Computed values

When unstrained MnO (Fm-3m) is measured, the volume is 10.97 Å³/atom (diffraction). We ran rigid-ion Morse (force field) on manganese(II) oxide (MnO) [R-3m, rhombohedral] (biaxial ε∥ = -3.6%, (0001) plane) and found that its volume is 10.4 Å³ per atom.
When VMoNi8 [P4/m, tetragonal] (-1.6% [100] uniaxial strain) is calculated with HSE06, the volume is 11.0 Å³ per atom.
When TiCoSi [Pnma, orthorhombic] (-1% [100] uniaxial strain) is calculated with r2SCAN, the volume is 12.7 Å³ per atom.
We ran GAM on BiCuO2 [R-3m, rhombohedral] and found that its volume is 18.3 Å³ per atom.
We ran HSE12s on Sc2Ni6B [Fm-3m] and found that its volume is 11.7 Å³ per atom.
We ran SevenNet-l3i5 (machine-learned potential) on CaBi2NbO6 [R3, rhombohedral] and found that its volume is 15.1 Å³ per atom.
When Cs2NaMnH6 [P-3m1, trigonal] (all spins aligned parallel) is calculated with BLYP, the volume is 20.9 Å³ per atom.
We ran r2SCAN+D3(BJ) on ordered In0.25Ga0.75TlSe2 [P3m1, trigonal] (biaxial ε∥ = +0.5%, (0001) plane) and found that its volume is 28.3 Å³ per atom.
When Ba4Pt [Pm-3m] is calculated with r2SCAN (remark: doubtful), the volume is 51.8 Å³ per atom.
We ran r2SCAN+D3(BJ) on C14H16N2S6 [P-1, triclinic] (4 GPa) and found that its volume is 9.3 Å³ per atom.
Experimentally, unstrained NbPt3 (P21/m) has a volume of 15.35 Å³/atom (diffraction). We ran CHGNet 0.3.0 (machine-learned potential) on NbPt3 [I4/mmm, tetragonal] (biaxial ε∥ = +2.4%, (001) plane) and found that its volume is 16.1 Å³ per atom.
We ran PBEsol on Ta5Nb3 [P4/mmm] and found that its volume is 17.6 Å³ per atom.
In experiments on unstrained C7H3ClN2O2 (P-1), the volume is 12.91 Å³/atom (294 K, diffraction). When C7H3ClN2O2 [P-1] (-0.8% uniaxial strain along [010]) is calculated with HSE06+D3, the volume is 12.6 Å³ per atom.
We ran PBEsol on La3SO3 [R-3, rhombohedral] and found that its volume is 20.4 Å³ per atom.
When ordered Zn0.2Cd0.8S0.8Se0.2 [P1, triclinic] is calculated with PET-OMat-S (machine-learned potential), the volume is 25.5 Å³ per atom.
We ran rVV10 on TaMnSe5 [P21/m, monoclinic] (ferromagnetically ordered) and found that its volume is 22.5 Å³ per atom.
When ordered Cd0.4Zn0.6S0.2Se0.8 [R3m, rhombohedral] is calculated with PBEsol, the volume is 24.0 Å³ per atom.
When Gd7Cu8Ge10 [Cmmm, orthorhombic] is calculated with PBE+U, the volume is 18.7 Å³ per atom.
We ran r2SCAN on W4ReMo3Sn4 [Amm2] (+1.5% biaxial strain in the (100) plane) and found that its volume is 18.9 Å³ per atom.
When Ca2VO4 [I-42d, tetragonal] (spin polarisation off) is calculated with PBEsol, the volume is 14.6 Å³ per atom.
In experiments on unstrained PuRh3 (Pm-3m), the volume is 16.51 Å³/atom (diffraction). When PuRh3 [Pm-3m] (+3% biaxial strain in the (110) plane) is calculated with PBEsol, the volume is 15.7 Å³ per atom.
We ran PBEsol on Cu2Si3 [P-3m1, trigonal] and found that its volume is 14.4 Å³ per atom.
We ran r2SCAN on Nb7C2N5 [Immm, orthorhombic] (biaxial ε∥ = -2%, (010) plane) and found that its volume is 10.6 Å³ per atom.
When In5P2Sb3 [Immm] is calculated with SevenNet-0 (machine-learned potential), the volume is 25.9 Å³ per atom.